First-principles data

Compound, Space group, Case, Theory, Remark, Result, experiment
Fe3CoMn3, Cm, "+1% biaxial strain in the (100) plane, other dimensions held", PBEsol, doubtful, mean nearest-neighbour (NN) spacing 2.413 Å; shortest center-to-vertex distance in the Mn coordination polyhedron 2.412 Å; maximum distance from Mn to its first-shell neighbors 2.461 Å, -
Nb2W2SSe7, "Pm, no. 6", (001)-plane biaxial strain: +2%, PBE+D3(BJ), -, mean atomic volume 21 Å³/atom, -
rock-salt NaBr, -, (111)-plane biaxial strain: +1.5%, PBE, -, calculated E_gap 4.0 eV, "unstrained NaBr (rock-salt, Fm-3m): band gap = 7.5 eV (approximate)"
GeSnO2, "P4/nmm, no. 129", -, rev-vdW-DF2, -, mean atomic volume 16 Å³/atom, -
TiO2, "P42/nmc, no. 137", -, r2SCAN, doubtful: the cell is unstable against strain in DFT, single-crystal elastic constant C11 275.8 GPa; single-crystal elastic constant C12 363.7 GPa; single-crystal elastic constant C13 66.06 GPa; single-crystal elastic constant C33 171.9 GPa; single-crystal elastic constant C44 -144.2 GPa, -
Mg5Hg3S4Se4, "R3m, no. 160", (0001)-plane biaxial strain: +1.5%, PBE, -, mean atomic volume 27 Å³/atom, -
CsCu2I3, "Cmcm, no. 63", (010)-plane biaxial strain: +1.5%, PBEsol, -, calculated E_gap 2.1 eV, -
PtS2, -, two-dimensional structure, WC, -, CBM depth below vacuum 4.7 eV, -
L12-ordered Fe3Pt, -, -, PBE, -, D(E) averaged from about 0.2 eV below to about 0.2 eV above E_F 1.140 states/eV per atom; average Fermi velocity 3.185 10⁵ m/s; spin polarization near the Fermi level -37.42 %; maximum site-projected spin moment 2.620 Bohr magnetons, "ordered moment = 2.7 μB (ordered fcc, for Fe)"
Cu2CoAl, "P-3m1, no. 164", uniaxial strain ε = +0.75% along [0001], PBE, -, mean transverse normal strain -0.165 %, -
rhombohedral GeTe, -, (11-20)-plane biaxial strain: -0.8%, LDA, -, mean atomic volume 26 Å³/atom, unstrained GeTe (Fm-3m): volume = 27.27 Å³/atom (diffraction)
calcite-type SrCO3, -, -, PBEsol+D3, -, calculated E_gap 4.7 eV, -
HfPtS4, -, "two-dimensional structure, under an in-plane biaxial strain of +1.5%", PBEsol, -, mean nearest-neighbour (NN) spacing 2.435 Å; distance between the outermost atomic planes 2.902 Å; shortest center-to-vertex distance in the Hf coordination polyhedron 2.544 Å; maximum distance from Hf to its first-shell neighbors 2.549 Å, -
HfTi2VO8, "P2, no. 3", (010)-plane biaxial strain: +0.8%, PBEsol, -, maximum distance from Ti to its first-shell neighbors 2.118 Å; strain along the (010) plane normal -0.811 %, -
SrCaTi2O6, I-42m, +4.5% shear strain between [100] and [001], r2SCAN+D3(BJ), -, electron effective mass m* 0.88 mₑ, -
AuNi3, "Pmmm, no. 47", -, PET-OMat-S (machine-learned potential), -, arithmetic mean of the Voigt and Reuss shear moduli 55.99 GPa; modulus of elasticity (Hill average) 152.1 GPa; Voigt-Reuss-Hill Poisson ratio ν_VRH 0.358; polycrystalline longitudinal sound velocity 4.543 km/s; S-wave velocity of the polycrystalline material 2.134 km/s; elastic Debye temperature θ_D 307.4 K, -